Computed values

We ran constrained RPA (on PBEsol's bands without spin) on nickel bromide (R3̄m, no. 166) and found that its U_cRPA (frontier d bands) is 2.0 eV, its JH (cRPA, frontier d bands) is 0.34 eV, its cRPA U/W ratio of the frontier d bands is 2.45 and its ratio (cost of electron transfer between two ions)/(orbital broadening by hopping) is 3.31.
In the lab, SnO2 (Pa-3) shows a bulk modulus of 252 GPa (powder, multi-anvil X-ray diffraction). We ran PBE on pyrite-type SnO2 (Pa-3) and found that its compression modulus is 191 GPa.
We ran HSE06 on HfRhBi (F-43m) and found that its calculated smallest direct band-gap energy Eg,dir is 0.75 eV.
When PdGa (P2₁3, no. 198) is calculated with PBE, the compression modulus is 129 GPa.
We ran PBE on CoNi₃ (P6₃/mmc, no. 194) and found that its mean atomic volume is 10.9 Å3/atom.
When LaRu₃Si₂ (P6/mmm, no. 191) is calculated with r2SCAN, the crystal density is 8.27 g/cm3, the decomposition energy ΔEd (compound minus competing phases) is 94 meV/atom, the cohesive energy of the solid is 6.05 eV atom⁻¹ and the density of states at the Fermi level is 0.26 per eV per atom.
We ran PBE on YCoAl (Cmcm, no. 63) and found that its net magnetic moment μ is 0.00 μB/atom.
When Co(OH)F (Pmn21) is calculated with r2SCAN+rVV10, the crystal density is 4.46 g/cm3 and the decomposition energy ΔEd (compound minus competing phases) is 0 meV/atom.
When PdV2Br4Cl2 (C2/m) is calculated with r2SCAN+U+rVV10, the largest local moment is 2.47 Bohr magnetons and the saturation magnetization is 0.00 T.
We ran r2SCAN on LuYCl₆ (R3, no. 146) and found that its formation energy from the elements is -2.60 eV atom⁻¹.
When stillwellite-type strontium borophosphate is calculated with G0W0 with the Bethe-Salpeter equation (from r2SCAN), the calculated Eg^opt (G0W0+BSE) is 8.27 eV, the energy of the lowest-lying direct excitonic state at the G₀W₀+BSE level is 8.27 eV and the calculated electron–hole binding energy counted in the optical gap E_opt is 0.70 eV.
We ran HSE06+D3 on SrCd2I6 (P-3m1) and found that its formation energy from the elements is -1.06 eV atom⁻¹.
We ran PBEsol on Ag₅V₂Se₈ (P4̄2m, no. 111) and found that its crystal density is 5.25 g/cm3 and its density of states at the Fermi level is 0.35 per eV per atom.
We ran r2SCAN+D4 on GeS2Br6F6 (P-1) and found that its mean atomic volume is 24.7 Å3/atom.
We ran HSE06 on Li11Mg2N5 (R3m) and found that its calculated Eg is 2.69 eV.
When AgCuO₂ (Pmmm, no. 47) is calculated with PBE, the crystal density is 6.37 g/cm3, the decomposition energy ΔEd (compound minus competing phases) is -26 meV/atom, the cohesive energy of the solid is 3.44 eV atom⁻¹ and the density of states at the Fermi level is 0.51 per eV per atom.
When LaCu₃Zn₂ (P6/mmm, no. 191) is calculated with r2SCAN, the net magnetic moment μ is 0.00 μB/atom.
When Gd₃Mg (I4/mmm, no. 139) is calculated with r2SCAN, the largest local moment is 7.78 Bohr magnetons, the saturation magnetization is 2.30 T, the magnitude of the spin polarisation of the Fermi-level density of states is 16 % and the energy change from FM to the most stable non-FM ordering is 12 meV per magnetic atom.
When Mn3FeSe5 (Cm) is calculated with r2SCAN, the largest local moment is 4.19 Bohr magnetons, the saturation magnetization is 0.00 T, the magnitude of the spin polarisation of the Fermi-level density of states is 0.0 % and the energy change from FM to the most stable non-FM ordering is -116 meV per magnetic atom.
When U5O13 (P2/m) is calculated with r2SCAN+rVV10, the mean atomic volume is 19.2 Å3/atom.
We ran r2SCAN+U on KCr₂O₄ (P2₁/m, no. 11) and found that its formation energy from the elements is -2.19 eV atom⁻¹.
When BaCoS2 (P4/nmm) is measured, the volume is 23.32 Å³/atom (diffraction). We ran r2SCAN+rVV10 on tetragonal BaCoS2 (P4/nmm) and found that its mean atomic volume is 22.1 Å3/atom.
When KNiF3 (Pm-3m) is measured, the Curie-Weiss temperature is -851 K (fit above 650 K). When perovskite KNiF3 (Pm-3m) (transition: Néel) is calculated with r2SCAN linear response, the θCW (linear response) is -414 K, the spin-wave bandwidth (linear response) is 112 meV and the spin-wave velocity (linear response) is 39.2 km s⁻¹.
When CuAu₃S₂ (R3̄m, no. 166) is calculated with r2SCAN, the crystal density is 8.54 g/cm3, the decomposition energy ΔEd (compound minus competing phases) is 36 meV/atom and the cohesive energy of the solid is 3.46 eV atom⁻¹.
We ran r2SCAN on MnPdGa (P63/mmc) and found that its formation energy from the elements is -0.51 eV atom⁻¹.
We ran r2SCAN on La₄PtSi₂ (I4̄2d, no. 122) and found that its mean atomic volume is 28.5 Å3/atom.
We ran r2SCAN on KLi₂GdAs₂ (P3̄m1, no. 164) and found that its mean atomic volume is 23.2 Å3/atom.
When K2COS2·2H2O (P1) is calculated with HSE06, the calculated smallest direct band-gap energy Eg,dir is 3.97 eV.
When KLa₂Cu₂As₃ (P6₃/mmc, no. 194) is calculated with r2SCAN, the net magnetic moment μ is 0.00 μB/atom.
We ran r2SCAN+rVV10 on W₂SeS₂Cl (Pmm2, no. 25) and found that its crystal density is 8.26 g/cm3, its decomposition energy ΔEd (compound minus competing phases) is 419 meV/atom, its cohesive energy of the solid is 4.92 eV atom⁻¹ and its density of states at the Fermi level is 0.43 per eV per atom.
We ran r2SCAN on YbNiC₂ (Cc, no. 9) (non-spin-polarized) and found that its crystal density is 8.79 g/cm3, its cohesive energy of the solid is 5.83 eV atom⁻¹ and its density of states at the Fermi level is 0.551 per eV per atom.
When Ca3N2 (α, anti-bixbyite, Ia-3) is measured, the band gap is 1.55 eV. When calcium nitride (R3̄c, no. 167) is calculated with r2SCANh, the calculated Eg is 1.78 eV.